## lead gallium iodide PbGa₂I₆ [R3, no. 146]
r2SCAN+rVV10 results
calculated minimum direct band gap with spin-orbit coupling: 2.08 eV

## CaSiTeO₆ [P3̄1c, no. 163]
r²SCAN results
calculated minimum direct band gap with spin-orbit coupling: 4.46 eV

## potassium thallium tin bromide KTl₂Sn₂Br₇ [Imm2, no. 44]
r2SCAN+rVV10 results
calculated minimum direct band gap with spin-orbit coupling: 1.73 eV

## AgAlSnS4 [I-4]
r²SCAN results
calculated minimum direct band gap with spin-orbit coupling: 2.19 eV

## AgPtF5 [C2/c]
r²SCAN results
calculated minimum direct band gap with spin-orbit coupling: 0.48 eV

## cesium rubidium potassium iodide CsRb₂KI₄ [P2/m, no. 10]
r2SCAN+rVV10 results
calculated minimum direct band gap with spin-orbit coupling: 4.08 eV

## TlSnSbO₆ [P4₂nm, no. 102]
r²SCAN results
calculated minimum direct band gap with spin-orbit coupling: 0.72 eV

## ordered AuBr₁.₅Cl₀.₅ [P1̄, no. 2]
r2SCAN+rVV10 results
calculated minimum direct band gap with spin-orbit coupling: 0.21 eV

## HfP₂S₆ [P4₂/m, no. 84]
r²SCAN results
calculated minimum direct band gap with spin-orbit coupling: 2.43 eV

## cesium bismuth sulfide CsBi₂S₄ [P1̄, no. 2]
r2SCAN+rVV10 results
calculated minimum direct band gap with spin-orbit coupling: 0.84 eV

## cesium calcium tin fluoride Cs₂CaSnF₆ [Fm3̄m, no. 225]
r²SCAN results
calculated minimum direct band gap with spin-orbit coupling: 4.69 eV

## YHI₂ [R3m, no. 160]
r2SCAN+rVV10 results
calculated minimum direct band gap with spin-orbit coupling: 3.33 eV

## calcium lead actinium oxide CaPbAc₂O₆ [P2₁/c, no. 14]
r²SCAN results
calculated minimum direct band gap with spin-orbit coupling: 3.25 eV

## calcium mercury titanium oxide CaHgTi₂O₆ [C2/c, no. 15]
r²SCAN results
calculated minimum direct band gap with spin-orbit coupling: 3.61 eV

## silver rhenium oxide AgReO₄ [Pmn2₁, no. 31]
r²SCAN results
calculated minimum direct band gap with spin-orbit coupling: 2.87 eV

## YAuOTe [P4/nmm, no. 129]
r²SCAN results
calculated minimum direct band gap with spin-orbit coupling: 0.91 eV

## rubidium silver mercury chloride RbAgHgCl₄ [P2₁/m, no. 11]
r2SCAN+rVV10 results
calculated minimum direct band gap with spin-orbit coupling: 1.86 eV

## HfTaO₃N [P2₁, no. 4]
r²SCAN results
calculated minimum direct band gap with spin-orbit coupling: 3.35 eV
experiment: Ta0.5Hf0.5N0.5O1.5 (alloy, P21/c): smallest direct gap = 2.66 eV (diffuse reflectance)

## palladium tin sulfide PdSnS [P2₁3, no. 198]
r²SCAN results
calculated minimum direct band gap with spin-orbit coupling: 0.54 eV

## Rb₈Sb₂Se [Immm, no. 71]
r2SCAN+rVV10 results
calculated minimum direct band gap with spin-orbit coupling: 0.74 eV

## lithium copper thorium sulfide LiCuThS₃ [Cmcm, no. 63]
r²SCAN results
calculated minimum direct band gap with spin-orbit coupling: 2.10 eV

## thallium indium selenide TlIn₅Se₇ [P2₁/m, no. 11]
r2SCAN+rVV10 results
calculated minimum direct band gap with spin-orbit coupling: 0.45 eV

## Sc₆PoO₁₂ [R3̄, no. 148]
r²SCAN results
calculated minimum direct band gap with spin-orbit coupling: 2.41 eV

## Ba₂CaS₂I₂ [I4/mmm, no. 139]
r2SCAN+rVV10 results
calculated minimum direct band gap with spin-orbit coupling: 3.20 eV

## K3ScSb2S6 [C2/m]
r2SCAN+rVV10 results
calculated minimum direct band gap with spin-orbit coupling: 1.68 eV

## rubidium sodium platinum fluoride RbNaPtF₆ [P312, no. 149]
r²SCAN results
calculated minimum direct band gap with spin-orbit coupling: 3.10 eV

## K3SbS3 [P213]
r2SCAN+rVV10 results
calculated minimum direct band gap with spin-orbit coupling: 3.04 eV

## rubidium silver zirconium telluride RbAgZrTe₃ [P2₁/m, no. 11]
r2SCAN+rVV10 results
calculated minimum direct band gap with spin-orbit coupling: 0.27 eV

## MgSbS₂Cl [C2/m, no. 12]
r2SCAN+rVV10 results
calculated minimum direct band gap with spin-orbit coupling: 2.31 eV

## ordered BaTe₀.₅S₀.₅ [R3̄m, no. 166]
r2SCAN+rVV10 results
calculated minimum direct band gap with spin-orbit coupling: 2.08 eV

## lithium magnesium tin chloride Li₂MgSnCl₆ [R3, no. 146]
r²SCAN results
calculated minimum direct band gap with spin-orbit coupling: 3.87 eV

## Na2CdPtO4 [P2/m]
r²SCAN results
calculated minimum direct band gap with spin-orbit coupling: 1.58 eV